DFT results

At the SevenNet-l3i5 (machine-learned potential) level, Ti3C2N (space group P-3m1, No. 164) (+2.4% [1-100] uniaxial strain, lateral dimensions fixed) shows a minimum optical phonon frequency ω_min at the Γ point (imaginary modes negative) of 164.8 cm⁻¹. At the r2SCAN meta-GGA level, Ni2CoIn3 (space group Cmmm, No. 65) (at the lattice parameters of Ni2AuIn3) shows a density of states N(E) averaged over approximately EF ± 0.2 eV of 0.575 states/eV per atom, a near-EF spin polarization of -41.14 %, a largest atomic spin magnetic moment of 1.878 Bohr magnetons, a ħω_p (directional average) of 4.602 eV and an orientationally averaged ρλ figure of merit of 14.45 10⁻¹⁶ Ω m². At the DFT (PBEsol) level, ZrTi3Co4Si4 (space group I4mm, No. 107) shows a bulk modulus K of 180 GPa. At the vdW-DF3-opt2 level, K2AgSbO4 (space group I-4) (+2% biaxial strain in the (001) plane, other dimensions held) shows an elastic strain energy of 4.328 meV per atom and an average in-plane normal stress (+ tensile, − compressive) of 2.076 GPa. At the WC level, LaPt2Au (space group C2/m, No. 12) shows a density of states N(E) averaged over approximately EF ± 0.4 eV of 0.363 states/eV per atom. According to DFT-LDA, Nb2MnRu (space group Fm-3m, No. 225) has a ⟨vF⟩ of 3.162 10⁵ m/s. According to HSE06 hybrid DFT, NbCu2Ag (space group P4/mmm, No. 123) has a formation energy from the elements of 0.15 eV per atom. At the r2SCAN meta-GGA level, InPbSb (space group P63mc, No. 186) shows a theoretical density of 7.688 g/cm3, a nearest-neighbor distance averaged over all atoms of 3.073 angstrom, a cell length a of 4.411 angstrom, a lattice constant c of 11.38 angstrom and a Pb-site bond length averaged over the 6 nearest neighbours of 3.252 angstrom. At the DD-r2SCANH level, Cs2PdPt2Se4 (space group Fmmm, No. 69) shows a computed band-gap energy of 1.92 eV. According to r2SCAN meta-GGA, ordered W0.5Mo0.5O2 (space group Cmmm, No. 65) (uniaxially strained by -1.5% along [001]) has a computed band-gap energy of 0.00 eV. According to r2SCAN meta-GGA, SrCdC2N4 (space group P2/m) has a maximum zone-centre phonon frequency ω_max of the modelled cell of 2093 cm⁻¹ and a formation energy referenced to the R-3m phases of CdCN2 and SrCN2 of 22.23 meV per atom. According to HSEsol+SOC, ordered Cd0.25Hg0.75O (space group Pm, No. 6) ((010) biaxial strain, ε = -2%) has a computed lowest direct bandgap of 2.102 eV. At the DFT (PBEsol) level, CsKS (space group F-43m, No. 216) shows a computed band-gap energy of 2.04 eV. At the r2SCAN+rVV10 level, Hf2GeSiO8 (space group C2/m, No. 12) shows a harmonic mean of the directional hole effective masses of 1.749 m₀. At the PET-OMAD-S (machine-learned potential) level, Sc2InGaN4 (space group R-3m, No. 166) shows a volume of 11.1 Å³/atom. At the optPBE-vdW level, BSiPN4 (space group R3, No. 146) shows a Debye temperature ΘD from the average sound velocity of 858.6 K. According to MGGAC, Cd2Sn2P3Sb (space group C2, No. 5) ((010) biaxial strain, ε = +4.5%) has a computed band-gap energy of 0.77 eV. According to DFT (PBEsol), WPd2In (space group P4/mmm, No. 123) has a minimum optical phonon frequency ω_min at the Γ point (imaginary modes negative) of 85.85 cm⁻¹. According to optB86b-vdW, H2Pb2SOI2 (space group Cm, No. 8) has a computed band-gap energy of 1.78 eV. According to HSE06 hybrid DFT, Pb2CdTeO6 (space group Fm-3m, No. 225) has a computed lowest direct bandgap of 3.562 eV. At the M06-SX level, monoclinic copper germanium sulphide ((010) biaxial strain, ε = +1%) shows a computed band-gap energy of 1.48 eV. Experimentally, unstrained Cu2GeS3 (Cc) has a band gap of 1.59 eV (exciton photoluminescence). At the MACE-MPA-0 (machine-learned potential) level, SrAg2Cu (space group R3m, No. 160) shows a minimum optical phonon frequency ω_min at the Γ point (imaginary modes negative) of 57.22 cm⁻¹. At the DFT-LDA level, Mg3GeSe4 (space group I-42m, No. 121) shows a harmonic mean of the directional hole effective masses of 0.740 m₀. At the DFT (PBEsol) level, HfRh2Co (space group P4/mmm, No. 123) shows a net magnetic moment μ of 0.13 μ_B/atom.